Calculated properties

In the lab, PbBiO2Cl (perite, Cmcm) shows a density of 8.16 g/cm³.
Q: What does r2SCAN+rVV10 give for PbBiO2Cl (space group I4mm, no. 107)?
A: The ρ is 8.41 g/cm^3, the energy relative to competing phases is 9 meV atom⁻¹ and the energy of cohesion is 4.02 eV per atom.

Q: What does PBE give for rubidium hexafluoroscandate (space group Fm-3m, no. 225)?
A: The volume is 20.8 Å³ per atom.

Q: What does PBE give for ReNF (space group I4/m, no. 87)?
A: The volume is 13.8 Å³ per atom.

Q: What does r2SCAN give for CsCuO (space group P4/mmm, no. 123)?
A: The net spin moment is 0.00 μB per atom.

Measurements on TaS2 (P63/mmc) find a volume of 19.18 Å³/atom (diffraction).
Task: estimate the optB86b-vdW result for 2H-TaS2 (space group P63/mmc).
Answer: volume 19.1 Å³ per atom

Q: What does r2SCAN+D4 give for LiAgTe2F10 (space group P2/c, no. 13)?
A: The net spin moment is 0.00 μB per atom.

Q: What does r2SCAN give for Sr2FeSnO6 (space group P4/mmm, no. 123)?
A: The volume is 12.4 Å³ per atom.

Q: What does PBE+U give for Ba2NiFeO6 (space group R-3m, no. 166)?
A: The formation energy is -1.98 eV per atom.

Task: estimate the r2SCAN result for Nb2Ni7Si5 (space group I4/mmm).
Answer: ρ 7.23 g/cm^3, energy of cohesion 5.45 eV per atom and density of states at the Fermi energy 0.56 per eV per atom

Q: What does r2SCAN+D4 give for CP2O3NF3 (space group P1)?
A: The ρ is 2.11 g/cm^3.

Q: What does r2SCAN give for Li2AuO2 (space group C2/m, no. 12)?
A: The volume is 11.4 Å³ per atom.

Q: What does HSE06 give for Nd2TeS2 (space group P-3m1, no. 164) (remark: 4f levels left out)?
A: The calculated minimum direct band gap is 2.75 eV.

Q: What does PBE give for LiIr (space group P-6m2, no. 187)?
A: The ρ is 12.22 g/cm^3, the energy of cohesion is 4.72 eV per atom and the density of states at the Fermi energy is 0.58 per eV per atom.

Task: estimate the r2SCAN result for LuPt2Ga (space group Cmcm).
Answer: volume 17.4 Å³ per atom

Task: estimate the r2SCAN result for LiTiVO4 (space group Pmc21).
Answer: volume 10.1 Å³ per atom

Q: What does r2SCAN give for Co2Ir7Al10 (space group R-3m)?
A: The ρ is 11.27 g/cm^3, the energy relative to competing phases is 57 meV atom⁻¹, the energy of cohesion is 5.88 eV per atom and the density of states at the Fermi energy is 0.28 per eV per atom.

Task: estimate the r2SCAN+U result for Ti7O9 (space group C2/m).
Answer: formation energy -2.90 eV per atom

Task: estimate the r2SCAN+rVV10 result for Nb4SiSb2 (space group I4/mcm).
Answer: formation energy -0.54 eV per atom

Task: estimate the r2SCAN result for Li6YBi3 (space group P-3m1, no. 164).
Answer: volume 21.6 Å³ per atom

Task: estimate the PBE result for ThRh2Zn2 (space group I4/mmm, no. 139).
Answer: volume 18.3 Å³ per atom

Q: What does r2SCAN+D4 give for Th2ZnH4 (space group I4/mcm, no. 140)?
A: The net spin moment is 0.00 μB per atom.

Q: What does r2SCAN give for ScNbH4 (space group P4/mmm)?
A: The G is 39 GPa and the elastic modulus (E) is 106 GPa.

Task: estimate the r2SCAN+rVV10 result for rubidium hexafluoroantimonate (space group R-3, no. 148).
Answer: ρ 4.35 g/cm^3, energy relative to competing phases -271 meV atom⁻¹ and energy of cohesion 3.95 eV per atom

Q: What does r2SCAN give for Ti4FeSi3 (space group I4/mcm)?
A: The maximum local magnetic moment is 2.13 μ_B, the magnetization is 0.11 T, the magnitude of the spin polarisation of the Fermi-level density of states is 4 % and the lowest energy among non-FM spin configurations, referenced to FM is 14.2 meV per magnetic atom.

Task: estimate the r2SCAN result for K2Na2O(O2) (space group P-6m2).
Answer: calculated band gap 2.37 eV

Q: What does r2SCAN+rVV10 give for Mn2NiN (space group I4/mmm, no. 139)?
A: The net spin moment is 0.00 μB per atom.

Q: What does HSE06 give for BaHgInF7 (space group P1, no. 1)?
A: The calculated band gap is 4.24 eV.

Q: What does r2SCAN+U give for Fe3VO6 (space group C2/m, no. 12)?
A: The maximum local magnetic moment is 3.88 μ_B and the magnetization is 0.00 T.

Q: What does HSE06 give for ZnBe(CO3)2 (space group I-42d, no. 122)?
A: The calculated minimum direct band gap is 5.41 eV and the ρ is 3.01 g/cm^3.

Q: What does r2SCAN+rVV10 give for LiSr3BeAs3 (space group P21/m, no. 11)?
A: The formation energy is -1.16 eV per atom.

Q: What does r2SCAN give for GdRh2Al3 (space group P6/mmm, no. 191)?
A: The net spin moment is 1.31 μB per atom.

Task: estimate the r2SCAN+rVV10 result for LiInGeSe4 (space group I-4, no. 82).
Answer: net spin moment 0.00 μB per atom